Simulation summary

Crystal; Space group; Functional; Remark; Single-crystal elastic constant C33 [GPa]; Single-crystal elastic constant C44 [GPa]; Single-crystal elastic constant C66 [GPa]; measured
corundum-type titanium(III) oxide; -; rev-vdW-DF2; -; 315; 96.3; 87.6; -
α-lithium oxide; -; r2SCAN+D4; -; 221; 65.3; 65.3; C44 = 59 GPa (300 K, inelastic neutron scattering)
sillenite bismuth silicon oxide; -; AM05; -; 114; 22.7; 22.7; C44 = 25 GPa (cubic, single crystal)
indium nitride (InN); -; rVV10; -; 204; 45.1; 51.9; InN (P63mc): C33 = 265 GPa (film, grazing-incidence inelastic x-ray scattering), C44 = 55 GPa (film, grazing-incidence inelastic x-ray scattering), C66 = 58 GPa (film, grazing-incidence inelastic x-ray scattering)
huntite-type YAB; -; r2SCAN+D4; -; 278; 76.8; 104; C33 = 270.9 GPa (295 K, ultrasonic pulse-echo), C44 = 74.9 GPa (295 K, ultrasonic pulse-echo)
LaPdBi; F-43m; HSEsol; -; 149; 35.0; 35.0; -
hexagonal beryllium aluminum silicate (Be3Al2Si6O18); P6/mcc, no. 192; B3LYP; -; 284; 65.6; 89.8; C33 = 283.4 GPa (hexagonal, single crystal, 298 K), C44 = 66.1 GPa (hexagonal, single crystal, 298 K), C66 = 97.25 GPa (beryl)
Nb; Im-3m; r2SCAN; -; 251; 11.0; 11.0; C44 = 28 GPa (bcc, single crystal, ultrasonic)
C15 ZrCr2; Fd-3m; revPBE+D3; -; 267; 63.0; 63.0; -
skutterudite CoAs3; Im-3; PBE+D3; -; 265; 81.5; 81.5; -
cubic CsPbCl3; Pm-3m; PBE0; -; 52.0; 5.4; 5.4; C44 = 5.04 GPa (by ultrasound)
ammonium chloride phase III; -; vdW-DF2; -; 45.0; 11.4; 11.4; -
cubic Fe4LaSb12; Im-3, no. 204; RPBE; -; 178; 44.4; 44.4; -
filled skutterudite Fe4P12Pr; -; LDA; -; 370; 125; 125; -
LiGaO2; Pna21; MS2; -; 160; 50.2; 51.9; -
perovskite potassium nickel trifluoride; -; MS2; -; 170; 38.5; 38.5; -
kagome Bi5CsTi3; -; r2SCAN+rVV10; -; 27.5; 12.5; 25.4; -
TmZn; Pm-3m; r2SCAN+D4; -; 109; 57.7; 57.7; C44 = 52.2 GPa (300 K)
rock-salt cerium monosulfide; -; vdW-DF-cx; -; 270; 29.0; 29.0; -
scheelite-type LLF; -; BEEF-vdW; -; 146; 37.6; 27.2; -
wolframite indium tantalate; P2/c, no. 13; optB86b-vdW; -; 289; 74.2; 70.9; -
hexagonal Cs2O12TeW3; P63, no. 173; AM05; -; 36.7; 12.2; 45.8; -
hcp holmium; -; r2SCAN0; perhaps far from converged in the k-mesh; 113; 35.4; 34.1; C33 = 81.1 GPa (hcp, 300 K), C44 = 26.1 GPa (hcp, 300 K)
monoclinic gadolinium calcium oxyborate (Ca4GdO(BO3)3); Cm, no. 8; PBE+D3; -; 159; 27.8; 50.6; -